DFT results

We ran PET-OMat-S (machine-learned potential) on hafnium boride (Hf$_{3}$B$_{2}$) in P4/mbm and found that its volume is 14.6 Å³/atom.

When Ta6Cr5Mn in Immm is calculated with SevenNet-0 (machine-learned potential), the volume is 14.7 Å³/atom.

When Zr3PtRhPdAlIn2 in Pm is calculated with MACE-MPA-0 (machine-learned potential), the volume is 19.0 Å³/atom.

We ran PBEsol on intermetallic Ba$_{3}$Mg$_{3}$CdAu$_{4}$ in Cm and found that its volume is 26.2 Å³/atom.

When intermetallic HfZrPt$_{16}$ in C2/m is calculated with MACE-MPA-0 (machine-learned potential), the volume is 16.1 Å³/atom.

We ran PBEsol on TaW2Mo4 in Cm and found that its volume is 15.7 Å³/atom.

We ran PBEsol on Ca$_{4}$GeTe$_{3}$Se$_{2}$ in P1 and found that its volume is 28.4 Å³/atom.

When aluminum nitride (AlN) is calculated with PBEsol, the volume is 10.5 Å³/atom. Measurements on it find a volume of 10.43 Å³/atom (diffraction).

When intermetallic BaGaAl in P4/nmm is calculated with PBEsol, the volume is 26.7 Å³/atom.

When Rb4OBr2 in I4/mmm is calculated with r2SCAN, the volume is 36.6 Å³/atom. Experimentally, Rb4OBr2 (I4/mmm) has a volume of 36.52 Å³/atom (diffraction).

When intermetallic Pt$_{2}$Cu in P6$_{3}$/mmc is calculated with r2SCAN+D3(BJ)-ATM, the volume is 14.1 Å³/atom.

When calcium hafnium oxide (CaHfO$_{3}$) in R$\bar{3}$ is calculated with SevenNet-l3i5+D3(BJ) (machine-learned potential), the volume is 13.5 Å³/atom.

When Al$_{6}$P$_{5}$Sb in C2 is calculated with r2SCAN, the volume is 21.8 Å³/atom.

When intermetallic Ir$_{3}$ZnGa$_{2}$ in P4/mmm is calculated with PBEsol, the volume is 13.6 Å³/atom.

When TaO2I in Cmcm is calculated with rev-vdW-DF2, the volume is 19.2 Å³/atom.

When K$_{2}$TeI$_{3}$Br in Fmm2 is calculated with HSE06, the volume is 44.2 Å³/atom.